Computed values

monoclinic NaAuS in C2/m was studied in HSE, where its computed direct band gap equals 2.75 eV.
Within r²SCAN, the (001) facet of orthorhombic BaB₂C₁₆ in Cmmm is found to have a surface energy of 0.4 J/m².
Within DD-r2SCANH with spin-orbit coupling, tetragonal CuZn₂GaS₄ in I4̄ is found to have a computed electronic band gap of 2.8 eV.
Within r2SCAN with the coupling to phonons, Sc3ZrTc8 in P3m1 is found to have an electronic specific heat coefficient γ calculated with r2SCAN of 109.97 mJ/(mol K²).
Within r²SCAN, Ca6MgNiPt in Immm is found to have an imaginary part of the interband dielectric function averaged over 800–2500 nm of 32.7, an average 700–1350 nm optical absorption per particle volume for a small spherical nanoparticle in water of 6.4 μm² per μm³ and an average 400–700 nm optical absorption per particle volume for a small spherical nanoparticle in water of 45.0 μm² per μm³.
Within HSE, β-TaON in P21/c is found to have a computed direct band gap of 3.37 eV. Experiment gives it a smallest direct gap of 2.67 eV (powder, optical).
trigonal DyGaTe in P3̄m1 was studied in r²SCAN, where its electrical resistivity of a square nanowire 8 nm wide at 300 K (r2SCAN) equals 107.5 micro-ohm cm.
monoclinic LaSbS₃ in P2₁/m was studied in r2SCANh, where its magnetization M equals 0.0 Bohr magnetons per atom.